{"formula": "CaGaP", "sg": "Pnma, #62", "case": "(101)-oriented surface", "xc": "r2SCAN+rVV10", "work function [eV]": 3.1}
{"formula": "Hf2TlC MAX phase", "case": "(10-10)-oriented surface", "xc": "r²SCAN", "work function [eV]": 3.8}
{"formula": "Ge2Te3", "sg": "P-31m, #162", "case": "(0001)-oriented surface", "xc": "r2SCAN+rVV10", "work function [eV]": 5.1}
{"formula": "WGe2", "sg": "Pnma, #62", "case": "(102)-oriented surface", "xc": "RPBE", "work function [eV]": 4.3}
{"formula": "Nb", "sg": "Im-3m", "case": "(310) surface", "xc": "r²SCAN", "work function [eV]": 3.7, "experiment": "work function 4.18 eV ((310) face)"}
{"formula": "Ti4NbSiSb2", "sg": "I4/mcm, #140", "case": "(001)-oriented surface", "xc": "r²SCAN", "work function [eV]": 3.8}
{"formula": "RuRh", "sg": "Pmma, #51", "case": "(100)-oriented surface", "xc": "r²SCAN", "work function [eV]": 5.2}
{"formula": "Y3Mg", "sg": "P63/mmc, #194", "case": "(10-10)-oriented surface", "xc": "r²SCAN", "work function [eV]": 3.4}
{"formula": "Sr2Pd3Sb2As", "sg": "Immm, #71", "case": "(112)-oriented surface", "xc": "r²SCAN", "work function [eV]": 3.8}
{"formula": "MgPdAl", "sg": "Imma, #74", "case": "(121)-oriented surface", "xc": "r²SCAN", "work function [eV]": 4.2}
{"formula": "CrO2", "sg": "Pnma, #62", "case": "(001)-oriented surface", "xc": "r²SCAN", "work function [eV]": 6.4}
{"formula": "RhPtBe2", "sg": "Fm-3m, #225", "case": "(110)-oriented surface", "xc": "r²SCAN", "work function [eV]": 5.0}
{"formula": "Bi3Te4", "sg": "R-3m, #166", "case": "(0001)-oriented surface", "xc": "LDA", "work function [eV]": 4.6}
{"formula": "Ca2Pt4GaGe3", "sg": "P-4m2, #115", "case": "(112)-oriented surface", "xc": "r²SCAN", "work function [eV]": 4.1}
{"formula": "TiAl3-type Pd3Tl", "sg": "I4/mmm, #139", "case": "(111)-oriented surface", "xc": "r²SCAN", "work function [eV]": 4.5}
{"formula": "MgTa3Os4", "sg": "I4/mmm, #139", "case": "(100)-oriented surface", "xc": "r²SCAN", "work function [eV]": 4.8}
{"formula": "L10 MnGa", "sg": "P4/mmm, #123", "case": "(110)-oriented surface", "xc": "r²SCAN", "work function [eV]": 4.4}
{"formula": "orthorhombic IrSi", "case": "(011)-oriented surface", "xc": "r²SCAN", "work function [eV]": 4.8, "experiment": "IrSi (Pnma): work function 5.08 eV (photoemission in UHV)"}
{"formula": "FeTi4S8", "sg": "C2/m, #12", "case": "(20-1)-oriented surface", "xc": "r²SCAN", "work function [eV]": 4.7}
{"formula": "Fe5Ni3", "sg": "Cmmm, #65", "case": "(221)-oriented surface", "xc": "RPBE", "work function [eV]": 4.6}
{"formula": "Ti4ZnGa3", "sg": "Fmmm, #69", "case": "(102)-oriented surface", "xc": "r²SCAN", "work function [eV]": 4.2}
{"formula": "Sr3Ni2Al9", "sg": "Immm, #71", "case": "(001)-oriented surface, ISPIN = 1", "xc": "r2SCAN+rVV10", "work function [eV]": 3.0}
{"formula": "Ho2Au2In", "sg": "P4/mbm, #127", "case": "(211)-oriented surface", "xc": "r²SCAN", "work function [eV]": 3.6}
{"formula": "Sc4Ir3Zn", "sg": "I4/mmm, #139", "case": "(116)-oriented surface", "xc": "r²SCAN", "work function [eV]": 3.7}
{"formula": "ThMn2Si2", "sg": "I4/mmm, #139", "case": "(102)-oriented surface", "xc": "r²SCAN", "work function [eV]": 3.6}
{"formula": "USn2", "sg": "Cmmm, #65", "case": "(010)-oriented surface", "xc": "r²SCAN", "work function [eV]": 3.7}
{"formula": "BaLaTe4", "sg": "Pmma", "case": "(201) surface", "xc": "r²SCAN", "work function [eV]": 4.2}
{"formula": "half-Heusler MgCuSn", "case": "(100)-oriented surface", "xc": "r²SCAN", "work function [eV]": 4.1}
{"formula": "Mn2VGe", "sg": "Fm-3m, #225", "case": "(210)-oriented surface", "xc": "r2SCAN+rVV10", "work function [eV]": 4.1}
{"formula": "Eu3HgO", "sg": "Pm-3m, #221", "case": "(211)-oriented surface", "xc": "r2SCAN+rVV10", "work function [eV]": 2.6}
{"formula": "L11 NiCu", "case": "(01-12)-oriented surface", "xc": "r²SCAN", "work function [eV]": 4.9}
{"formula": "La3PdCu3", "sg": "Cmcm, #63", "case": "(011)-oriented surface", "xc": "r²SCAN", "work function [eV]": 2.6}